{"compound": "Nd2O3", "space_group": "R-3c", "experiment": "Nd2O3 (Ia-3): optical gap = 4.8 eV (give or take 0.1, at an unstated temperature, by spectroscopic ellipsometry, on an epitaxial film)", "method": "hybrid DFT (HSE06)", "remark": "4f levels left out", "theoretical direct gap Eg^dir [eV]": 5.60}
{"compound": "GaAlF6", "space_group": "No. 225", "method": "hybrid DFT (HSE06)", "theoretical direct gap Eg^dir [eV]": 8.51, "theoretical Eg (with SOC) [eV]": 8.50}
{"compound": "BaMg2As2", "space_group": "No. 139", "method": "hybrid DFT (HSE06)", "theoretical direct gap Eg^dir [eV]": 1.76, "theoretical Eg (with SOC) [eV]": 1.12}
{"compound": "Ag2CuPS4", "space_group": "No. 121", "method": "hybrid DFT (HSE06)", "theoretical direct gap Eg^dir [eV]": 1.70, "density ρ [g/cm3]": 4.45}